{"compound": "fluorite-type tin(IV) oxide", "method": "DFT (r2SCAN)", "E_f [eV/atom]": -1.7, "experiment": "SnO2 (tetragonal, P42/mnm): formation enthalpy = -577.63 kJ/mol (298 K)"}
{"compound": "NbMo", "space_group": "Cmmm", "method": "DFT (r2SCAN)", "total DOS at the Fermi energy [states/eV per atom]": 0.585, "average Fermi velocity [10⁵ m/s]": 8.134, "Hill-averaged shear modulus GH [GPa]": 70.38, "E_VRH [GPa]": 191.2, "νH": 0.358, "polycrystalline longitudinal elastic wave velocity vl [km/s]": 5.812}
{"compound": "tungsten(IV) sulfide", "system": "2D sheet, under an in-plane biaxial strain of +0.75%", "method": "DFT (PBEsol)", "remark": "without LO-TO splitting", "highest optical phonon frequency at Γ [1/cm]": 435}
{"compound": "zinc-blende copper monobromide", "system": "uniaxial [110] strain of +1.6%", "method": "DFT-LDA", "remark": "doubtful: the cell may not be fully relaxed; without LO-TO splitting", "highest optical phonon frequency at Γ [1/cm]": 164, "experiment": "unstrained CuBr (F-43m): highest zone-centre phonon = 138 cm⁻¹ (single crystal, 80 K, Raman)"}
{"compound": "rubidium hexaiodostannate(IV)", "space_group": "Fm-3m", "method": "PBE+D3", "mean atomic volume [A^3/atom]": 46, "experiment": "volume = 43.36 Å³/atom (diffraction)"}
{"compound": "Cu2InGaO4", "space_group": "P-3m1", "system": "shear strain of +1.12% between the [1-100] and [0001] directions", "method": "SevenNet-l3i5 (machine-learned potential)", "lowest optical-branch frequency at the BZ center (negative for an imaginary mode) [1/cm]": 46.67}
{"compound": "SrTaNb2O6", "space_group": "Amm2", "method": "DFT (PBEsol)", "density of states N(E) averaged over approximately EF ± 0.2 eV [states/eV per atom]": 0.325}
{"compound": "TaAl5", "space_group": "R-3c", "system": "[0001] axis strained by +2.25%, remaining dimensions unchanged", "method": "DFT (PBE)", "density of states N(E) averaged over approximately EF ± 0.4 eV [states/eV per atom]": 0.301, "uniaxial stress (+ tensile, − compressive) [GPa]": 5.421}